Calculated properties

formula, space group, system, theory, result, measured
Ba2ZrSnO6, #123, -, r²SCAN, calculated Eg^dir 3.295 eV, "BaZr0.5Sn0.5O3 (alloy, Pm-3m): band gap = 4.2 eV (UV-vis diffuse reflectance at room temperature)"
Na2CaCl4, #12, -, GW (G0W0 from r2SCAN), calculated Eg^dir 8.319 eV, -
AgPF4, P4/mmm, -, r2SCAN+D3(BJ), calculated Eg^dir 1.765 eV, -
Tl2HgSiSe4, #121, at 2 GPa, r²SCAN, calculated Eg^dir 1.071 eV, -
SnO, #198, -, HSE06, calculated Eg^dir 2.896 eV, SnO (P4/nmm): smallest direct gap = 2.5 eV
In2GaAlAs3P, #8, +1% biaxial strain in the (001) plane, DD-RSH-CAM, calculated Eg^dir 1.258 eV, -
Ga2SiS, #122, "+2% uniaxial strain along [100], other dimensions held", GGA-PBEsol, calculated Eg^dir 1.214 eV, -
BeAg2GeS4, #82, -, rSCAN, calculated Eg^dir 1.925 eV, -
P2Se3, P21/m, -, r2SCAN+rVV10, calculated Eg^dir 0.594 eV, -
SrSi4O9, #5, -, WC, calculated Eg^dir 4.825 eV, -
Be3Hg5S6Se2, #156, -, HSE06, calculated Eg^dir 0.332 eV, -
Sc2InGaN4, P4mm, -, GW (G0W0 from r2SCAN), calculated Eg^dir 1.700 eV, -
MgSO4, #82, -1% uniaxial strain along [001], HSE06, calculated Eg^dir 7.446 eV; total energy per atom referenced to zero strain 0.104 meV per atom; uniaxial stress σ (positive in tension) -0.252 GPa, -
Te4As3PI4, #156, "+2.4% uniaxial strain along [1-100], other dimensions held", HSE06+D3(BJ), calculated Eg^dir 1.446 eV, -
ZrF4, #43, -, AM05, calculated Eg^dir 6.274 eV, -
Li3NbSe2Te2, #35, -, HISS, calculated Eg^dir 3.124 eV, -